Calculated properties

1. chalcopyrite CuGaSe2 in I-42d: vdW-DF2 mean atomic volume 25 Å3/atom [expt.: volume 21.76 Å³/atom (293 K, diffraction)]
2. Ba4Ga4SnSe12 in P-421c: r2SCAN meta-GGA theoretical minimum direct energy gap 1.90 eV [expt.: band gap 2.16 eV (tetragonal)]
3. CoP in Pnma: BLYP mean atomic volume 12 Å3/atom [expt.: volume 11.66 Å³/atom (diffraction)]
4. dwornikite (NiSO4·H2O): PBE+D3 (remark: D3 may have made this false) C33 96.7 GPa, C44 35.5 GPa, C66 25.5 GPa